Within PBE, MnCu6La4S10 (space group P-1) is found to have a calculated least direct gap of 1.32 eV.
Within r²SCAN+rVV10, Sc2Cu2Sr3O5S2 (space group I4/mmm) is found to have a volume of 15.1 Å³/atom. When it is measured, the volume is 15.42 Å³/atom (diffraction).
Within HSE06+D3, delafossite InCuO2 (remark: without LO-TO splitting) is found to have a top optical phonon of 696 cm-1. Measurements on InCuO2 (R-3m) find a highest zone-centre phonon of 678 cm⁻¹ (3-layer polytype, powder, Raman).
ErPt2 (space group Fd-3m) was studied in optB88-vdW, where its lattice constant a equals 7.653 Å. As measured, it has a = 7.575 Å (diffraction).
Within r²SCAN0, rocksalt MgS is found to have a volume of 17.5 Å³/atom. Measurements on it find a volume of 17.61 Å³/atom (diffraction).
W5B21 (space group P63/m) was studied in PBE, where its isotropic shear modulus equals 242 GPa, its isotropic Young's modulus equals 566 GPa and its isotropic Poisson's ratio equals 0.167.
Within PBE, Ti3Nd2BaO10 (space group P2_1/m) is found to have an electronic permittivity of 5.35.
monoclinic WO2 (space group P21/c) was studied in revPBE+D3, where its spin moment of W equals 0.00 μB.
Within BLYP, L21 MnRh2Ge is found to have a spin moment of Rh of 0.00 μB and a spin moment of Mn of 3.61 μB.
Within r²SCANh, monoclinic Ti2La2O7 (r2SCAN-optimized structure) is found to have a calculated band gap of 4.19 eV. As measured, it has an optical gap of 4.0 eV.
Within BEEF-vdW, CeRu2Si2 (space group I4/mmm) is found to have a spin moment of Ce of 0.00 μB.
Within BLYP, orthorhombic SnS (space group Pnma) is found to have a static permittivity of 12.8. Experimentally, SnS (Pnma) has a static permittivity of 32 (orthorhombic, distorted NaCl).
Within BLYP, chalcopyrite CuGaSe2 (space group I-42d) is found to have a longitudinal speed of sound of 4.13 km/s, a transverse speed of sound of 2.33 km/s and a Debye temperature of 264 K. Experimentally, CuGaSe2 (I-42d) has a Debye temperature of 262 K (chalcopyrite, calorimetric, 0 K value, low-temperature specific heat).
Within LAK, In2MgS4 (space group Imma) is found to have a calculated band gap of 1.83 eV.
hashemite (CrBaO4) was studied in HSE06+D3, where its lattice constant a equals 9.000 Å, its lattice constant b equals 5.503 Å and its lattice constant c equals 7.268 Å. In experiments on it, a = 9.117, b = 5.526, c = 7.335 Å (powder X-ray diffraction at ambient conditions, on the paper's own axes).
CuBiOSe (space group P4/nmm) was studied in PBE0, where its volume equals 17.3 Å³/atom.